When Pb substituting for In (site 3 of 3) in InAlN2 [P3m1] (1 in 9) is calculated with r2SCAN, the lattice parameter a is 3.317 Å, the unit-cell parameter c is 16.50 Å, the mean dopant–neighbour distance over the 4 closest atoms is 2.269 Å and the lattice volume change on a per-atom basis is 1.269 %.
When MoVS4 [Pmmn] is calculated with PBE+D3(BJ), the lattice parameter a is 3.141 Å, the length of lattice vector b is 11.72 Å, the unit-cell parameter c is 5.454 Å, the crystallographic density D_x is 4.550 g/cc, the average nearest-neighbour interatomic distance is 2.350 Å and the average spacing between neighboring layers is 5.862 Å.
We ran PBE on a F dopant on a N site (FN) in TaNbCN [P3m1] (-2.4% biaxial strain in the (0001) plane (indexed on the ordered cell), 25% F doping) and found that its lattice parameter a is 3.189 Å, its unit-cell parameter c is 6.171 Å, its mean dopant–neighbour distance over the 4 closest atoms is 2.440 Å and its lattice volume change on a per-atom basis is 2.217 %.
We ran PBEsol on Ti8C5 [R-3m] and found that its lattice parameter a is 6.075 Å and its unit-cell parameter c is 14.73 Å. In the lab, it shows a = 6.115, c = 14.9 Å (trigonal ordered).
We ran PBE on a Cl dopant on a N site (ClN) in Al6C3N2 [R-3m] (substitution level 1/6) and found that its lattice parameter a is 3.312 Å, its unit-cell parameter c is 41.22 Å, its mean dopant–neighbour distance over the 4 closest atoms is 2.486 Å and its lattice volume change on a per-atom basis is 4.050 %.
We ran PBE on a Zr dopant on a Hf site (ZrHf) (site 2 of 2) in Hf3Ti3O [Cm] (8.33% Zr doping) and found that its lattice parameter a is 5.406 Å, its length of lattice vector b is 9.226 Å, its unit-cell parameter c is 4.930 Å, its average distance from the dopant site to its nearest neighbor is 2.276 Å and its lattice volume change on a per-atom basis is 0.203 %.
When S substituting for Se (site 2 of 3) in Ga4TeSe3 [P3m1] (1 in 12) is calculated with PBE+D3(BJ), the lattice parameter a is 3.842 Å, the unit-cell parameter c is 16.18 Å, the mean dopant–neighbour distance over the 3 closest atoms is 2.397 Å and the lattice volume change on a per-atom basis is -0.699 %.
When VGeSn [Fdd2] is calculated with PBEsol, the lattice parameter a is 5.148 Å, the length of lattice vector b is 8.992 Å, the unit-cell parameter c is 8.722 Å, the crystallographic density D_x is 7.972 g/cc, the average nearest-neighbour interatomic distance is 2.665 Å and the min. internuclear distance is 2.647 Å.
We ran r2SCAN on HfZr2CN2 [P3m1] and found that its lattice parameter a is 3.259 Å and its unit-cell parameter c is 7.969 Å.
We ran r2SCAN on a P dopant on an O site (PO) in CsBe2BO3F2 [R32] (substitution level 1/12) and found that its lattice parameter a is 4.578 Å, its unit-cell parameter c is 21.24 Å, its average distance from the dopant site to its nearest neighbor is 1.826 Å and its lattice volume change on a per-atom basis is 4.208 %.
We ran PBE on MgZnO2 [Cm] and found that its lattice parameter a is 10.81 Å, its length of lattice vector b is 3.274 Å and its unit-cell parameter c is 11.29 Å.
We ran PBE on a Bi dopant on a Cd site (BiCd) (site 2 of 2) in CdAlGaS4 [P2] (substitution level 1/4) and found that its lattice parameter a is 5.829 Å, its length of lattice vector b is 9.991 Å, its unit-cell parameter c is 5.827 Å, its mean dopant–neighbour distance over the 4 closest atoms is 2.760 Å and its lattice volume change on a per-atom basis is 3.530 %.
We ran r2SCAN on an I dopant on a Se site (ISe) in antifluorite Li2Se [Fm-3m] (substitution level 1/16) and found that its lattice parameter a is 6.012 Å, its mean dopant–neighbour distance over the 8 closest atoms is 2.901 Å and its lattice volume change on a per-atom basis is 2.155 %.
When PtPdNi2Si4 [Pm] is calculated with PBE, the lattice parameter a is 5.419 Å, the length of lattice vector b is 3.462 Å and the unit-cell parameter c is 5.885 Å.
When a Te dopant on an As site (TeAs) in GaAs [I-4m2] (doped at 1 in 16, biaxially strained by -3% in the (001) plane) is calculated with PBEsol, the lattice parameter a is 3.883 Å, the unit-cell parameter c is 5.975 Å, the mean dopant–neighbour distance over the 4 closest atoms is 2.661 Å and the lattice volume change on a per-atom basis is 1.726 %.
We ran PBE on an Al dopant on a Ge site (AlGe) in GeSi5 [P-3m1] (substitution level 1/8) and found that its lattice parameter a is 3.907 Å, its unit-cell parameter c is 19.14 Å, its mean dopant–neighbour distance over the 4 closest atoms is 2.433 Å and its lattice volume change on a per-atom basis is 0.270 %.
We ran PBEsol on In3AlP4 [P3m1] and found that its lattice parameter a is 4.074 Å, its unit-cell parameter c is 13.40 Å, its crystallographic density D_x is 4.269 g/cc, its average nearest-neighbour interatomic distance is 2.473 Å and its min. internuclear distance is 2.371 Å.
When Hf substituting for Lu in rock-salt LuBi [Fm-3m] (6.25% Hf) is calculated with PBEsol, the lattice parameter a is 6.114 Å, the mean dopant–neighbour distance over the 6 closest atoms is 2.998 Å and the lattice volume change on a per-atom basis is -0.868 %.
We ran PBEsol on a N dopant on an O site (NO) (site 4 of 4) in CdInAlO4 [R3m] (substitution level 1/16) and found that its lattice parameter a is 3.317 Å, its unit-cell parameter c is 27.14 Å, its average distance from the dopant site to its nearest neighbor is 1.904 Å and its lattice volume change on a per-atom basis is 0.289 %.
We ran LDA on CoNi3Si8 [P4/mmm] and found that its lattice parameter a is 3.772 Å and its unit-cell parameter c is 10.56 Å.
When Mn substituting for Ti in Zr2TiN3 [P-3m1] (1 in 4) is calculated with PBEsol, the lattice parameter a is 3.163 Å, the unit-cell parameter c is 7.651 Å, the mean dopant–neighbour distance over the 6 closest atoms is 2.214 Å and the lattice volume change on a per-atom basis is 0.529 %.
We ran PBE on GaAl2SbAs2 [P3m1] and found that its lattice parameter a is 4.178 Å, its unit-cell parameter c is 10.26 Å, its crystallographic density D_x is 4.234 g/cc, its average nearest-neighbour interatomic distance is 2.519 Å and its min. internuclear distance is 2.478 Å.
When a Nb dopant on a Sn site (NbSn) in SrSnN2 [P4/nmm] (substitution level 1/8) is calculated with PBE, the lattice parameter a is 4.041 Å, the unit-cell parameter c is 8.376 Å, the mean dopant–neighbour distance over the 5 closest atoms is 2.076 Å and the lattice volume change on a per-atom basis is -0.153 %.
When beta-TiCl3 is calculated with rev-vdW-DF2, the lattice parameter a is 6.186 Å and the unit-cell parameter c is 5.637 Å. In experiments on TiCl3 (P63/mcm), a = 6.27, c = 5.82 Å (powder).